Computed values

NiSiP2 (space group P3m1), (11-20) surface, 6.9 Å film / DFT (r2SCAN) / near-Fermi-level density of states (DOS, window half-width ≈ 0.2 eV): 0.523 states/eV per atom
Ru₂Cr (space group Pnma) / MACE-MPA-0 (machine-learned potential) / average volume per atom: 13 Å3/atom
CoMgF₅ (space group C2/c), magnesium-site antimony, 1/8 substitution / DFT (PBEsol) (remark: not the ground state) / theoretical electronic gap between occupied and empty levels: 0.000 eV
SnAg₂S₂Te (space group Cmc2₁), (1 0 0) surface plane, slab thickness = 6.1 Å / DFT (PBEsol) / conduction band minimum below the vacuum level: 4.3 eV
Zr3InN (space group Cmcm), O substituting for N, 1 in 6 / hybrid DFT (HSE06) / near-Fermi-level density of states (DOS, window half-width ≈ 0.4 eV): 0.398 states/eV per atom
V5Al (space group C2/m), Ti substituting for V (site 2 of 3), 1 in 20 / DFT (r2SCAN) / near-Fermi-level density of states (DOS, window half-width ≈ 0.4 eV): 1.017 states/eV per atom
ordered In₀.₈Ga₀.₂P₀.₈As₀.₂ (space group Imm2), (1 0 0) surface plane, slab thickness = 6.2 Å / TM / ionization potential: 5.1 eV
ordered CuAl₀.₅Ga₀.₅O₂ (space group Imm2) / SevenNet-l3i5 (machine-learned potential) / formation enthalpy: -1.7 eV/atom
MoKPO₅Cl (space group P4/nmm) / r²SCAN+rVV10 / maximum site-projected spin moment: 0.496 Bohr magnetons [experiment: MoKPO5Cl (C2/m): ordered moment = 0.54 μB (for Mo, 1.5 K, neutron powder diffraction)]
InRu₄Hf₅ (space group P4/mmm), (1 1 0) surface plane, slab thickness = 9.0 Å / hybrid DFT (HSE06) / theoretical energy band gap: 0.0 eV
RbCaCl3 (space group R3c), neutral Cl vacancy, 30-atom cell / r²SCAN+D4 / net spin magnetic moment per cell: 1 Bohr magnetons / maximum site-projected spin moment: 0.063 Bohr magnetons
Ga₂Zn₃Ag₂ (space group C2/m) / PET-OMat-S (machine-learned potential) (remark: doubtful: it relaxed to a cell whose proportions differ from the given one's by over 8%) / average volume per atom: 17 Å3/atom
Cs4Au2AsP (space group Amm2) / DFT (LDA) / ΔH_mix relative to Cs₂AuAs (Cmcm) and Cs₂AuP (Cmcm): 0.062 meV per atom / harmonic average of the effective mass of holes over crystal directions: 0.805 m_e
Te2SeSO8 (space group Cm) / TASK / median of the optical transition energies: 7.897 eV
BiSnAu₃In₄ (space group P3m1), indium-site cadmium (site 2 of 4), 1/16 substitution / hybrid DFT (HSE06) / near-Fermi-level density of states (DOS, window half-width ≈ 0.4 eV): 0.319 states/eV per atom
Ni₃Pt₃Mo (space group P6₃/m), (0001) surface plane, slab thickness = 8.6 Å / DFT (PBEsol) / near-Fermi-level density of states (DOS, window half-width ≈ 0.2 eV): 1.067 states/eV per atom
BaAuZn2Si (space group I4mm) / DFT (LDA) / average volume per atom: 20 Å3/atom
CoRuMoSi₃ (space group R3m), molybdenum-site tungsten (4-fold site), 1/6 substitution / r²SCAN+rVV10 / near-Fermi-level density of states (DOS, window half-width ≈ 0.4 eV): 0.328 states/eV per atom
BiPd₂Ca₂ (space group P4/mbm), (1 0 0) surface plane, slab thickness = 11.6 Å / DFT (PBEsol) / theoretical energy band gap: 0.0 eV
NiTa (space group P4/nmm), tantalum-site vanadium, 1/16 substitution / DFT (PBEsol) / near-Fermi-level density of states (DOS, window half-width ≈ 0.4 eV): 0.576 states/eV per atom
AuCuIn (space group I4/mmm), (001) surface, 13.6 Å film / rMS-RPBEl / WF: 4.1 eV
Al₄Cu (space group R3̄m) / HISS / near-Fermi-level density of states (DOS, window half-width ≈ 0.2 eV): 0.283 states/eV per atom
PdTi₂Hf₄Sb (space group Pm) / DFT (r2SCAN) / near-Fermi-level density of states (DOS, window half-width ≈ 0.4 eV): 0.953 states/eV per atom / polycrystalline shear modulus in the Voigt-Reuss-Hill approximation: 59.06 GPa / E_Hill: 153.2 GPa / ΔH_mix relative to Ti₆PdSb (Pm3̄) and Hf₆PdSb (Pm3̄): 18.93 meV per atom / Poisson's ratio (Voigt–Reuss–Hill average): 0.297 / longitudinal acoustic velocity (polycrystalline average): 4.290 km s⁻¹
Ta4NiAl (space group P4/mcc) / DFT (PBEsol) / near-Fermi-level density of states (DOS, window half-width ≈ 0.4 eV): 0.760 states/eV per atom
AgPdSr (space group Imma) / DFT (PBEsol) / average volume per atom: 21 Å3/atom
V₄Ba₃O₁₃ (space group C2/c), oxygen-site bromine (site 1 of 7), 1/26 substitution / DSH (remark: doubtful) / theoretical largest eigenvalue gap in the neighborhood of the Fermi level: 2.914 eV
TiNi8 (space group I4/mmm) / DFT (PBEsol) / net spin moment: 0.2 μB/atom
Au8Ag3Al2 (space group Cmmm), (010) surface, 22.4 Å film / r²SCAN+SOC (remark: doubtful: it includes the strain energy of another functional's geometry) / surface energy γ: 1.1 J/m^2
K₂RbH₂F (space group I4/mmm), (1 1 0) surface plane, slab thickness = 5.6 Å / DFT (PBEsol) / theoretical minimum direct band gap: 2.962 eV
Hf₃S₄Te₂ (space group C2/m), hafnium-site bismuth (5-fold site), 1/9 substitution / rev-vdW-DF2 / substitution energy: 4.0 eV
YZn4Ga2 (space group Cmmm) / DFT (LDA) (remark: doubtful: it includes the strain energy of another functional's geometry) / formation enthalpy: -0.3 eV/atom
GaNiLa₂Si₂ (space group Imm2) / HSE03 / near-Fermi-level density of states (DOS, window half-width ≈ 0.2 eV): 0.432 states/eV per atom